How well do first-principles methods describe KCuFe(PO4)2 (P21/c)?

### Volume
| source | value | notes |
|---|---|---|
| r2SCAN+U | 12.46 Å³/atom | calculated |
| lab | 12.39 Å³/atom | 293 K, diffraction |